Simulation summary

| Formula | Space group | Case | Method | Calculated E_g [eV] | measured |
|---|---|---|---|---|---|
| hexagonal diamond Si | P63/mmc | - | B3PW91 | 1.60 | band gap 1.2 eV (4-layer polytype, optical transmission) |
| wurtzite gallium phosphide | - | ε_biax = +4.5% in the (11-20) plane | GW (G0W0@PBE) | 1.56 | GaP (P63mc): band gap 2.19 eV (nanostructure, film, 10 K, photoluminescence excitation) |
| CdZn5S3Se3 | Cm | - | HSE06@PBE | 2.51 | - |
| orthorhombic SnGeTi2O8 | Pmmm | uniaxial [001] strain of -0.8% | HSE06 | 3.06 | - |
| HgTe | P3221 | +1% biaxial strain in the (0001) plane | HSE06@PBE | 1.24 | unstrained HgTe (zincblende, F-43m): band gap 0.0 eV (298 K, zero-gap, direct) |
| trigonal HgZn3Se2Te2 | P3m1 | ε_biax = +1.5% in the (0001) plane | HSE06+D3(BJ) | 0.48 | - |
| cubic perovskite strontium zirconate | - | P = 4.5 GPa | HSE06 | 4.93 | - |
| trigonal WMoSeTe2S | P3m1 | - | r2SCAN | 0.62 | - |
| orthorhombic Pt3Cd3In2 | Pmm2 | - | PBEsol | 0.00 | - |
| wurtzite aluminum antimonide | - | - | B3LYP | 2.22 | AlSb (zincblende, F-43m): band gap 1.63 eV |
| cubic RuTi2 | Fm-3m | - | PBE | 0.00 | - |
| trigonal In4AlBN6 | P3m1 | P = 12 GPa | HSE06@PBE | 1.20 | - |
| tetragonal strontium nickel molybdate | I4/m | uniaxial [100] strain of +3% | HSE06 | 3.02 | Sr2NiMoO6 (I4/m): band gap 2.1 eV (nanostructure, optical absorption) |
| tetragonal Cd2SSe | P-4m2 | - | r2SCAN | 1.25 | - |
| ScTaO4 | Pc | at 12 GPa | PBEsol | 3.42 | - |
| orthorhombic Bi4O4TeSe | Cmmm | - | HSE06 | 0.67 | - |